Calculated properties

Within DFT-r2SCAN, PtCa in Pm3̄m is found to have a volume per atom of 20.8 Å³ per atom. RbKPbO3 in C2/c was studied in DFT-r2SCAN (remark: the crystal is unstable), where its energy required to liberate one O₂ molecule equals 1.95 eV per molecule. Within r2SCAN+U, Co₂KCs₄F₁₂ in P4/mmm (remark: the magnetic order is undecided) is found to have a maximum local magnetic moment of 3.12 μB, a magnetisation μ0M of 0.16 T and an energy advantage of parallel spin alignment over the best alternative arrangement of 0.0 meV per magnetic atom. When Li2TiO3 (C2/c) is measured, the volume is 8.86 Å³/atom (diffraction). lithium metatitanate in C2/m was studied in DFT-PBE, where its volume per atom equals 9.0 Å³ per atom. Mo2ReGaGe5 in I4mm was studied in DFT-r2SCAN, where its volumetric mass density equals 10.09 g/cm3, its decomposition energy (negative if stable) equals 48 meV/atom, its E_coh equals 4.63 eV atom⁻¹ and its N(EF) equals 0.13 per eV per atom. Within r2SCAN+rVV10, NiNa₂S₂ in Cmc2₁ is found to have a theoretical energy band gap of 0.90 eV. Within PBE+U, chromium(II) oxide in P4₂/mmc is found to have a volumetric mass density of 4.59 g/cm3. Within r2SCAN+rVV10, bismuth nitride in P4/nmm is found to have a volumetric mass density of 9.54 g/cm3, a decomposition energy (negative if stable) of 551 meV/atom and an E_coh of 3.14 eV atom⁻¹. Na3SbS3 in R3m was studied in DFT-PBEsol, where its volume per atom equals 25.7 Å³ per atom. AuKTe in Cmcm was studied in HSEsol, where its theoretical lowest direct bandgap equals 2.77 eV and its volumetric mass density equals 5.79 g/cm3. When SrFe2As2 (Fmmm) is measured, the ordered moment is 0.8 μB (orthorhombic (low temperature), for Fe, muon spin rotation). orthorhombic Sr-122 was studied in DFT-PBE, where its maximum local magnetic moment equals 1.86 μB, its magnetisation μ0M equals 0.00 T, its magnitude of the spin polarization at the Fermi level equals 0.0 % and its energy advantage of parallel spin alignment over the best alternative arrangement equals -63 meV per magnetic atom. PdKCs in P6₃/mmc was studied in DFT-r2SCAN, where its volumetric mass density equals 4.15 g/cm3, its decomposition energy (negative if stable) equals 118 meV/atom and its E_coh equals 1.79 eV atom⁻¹.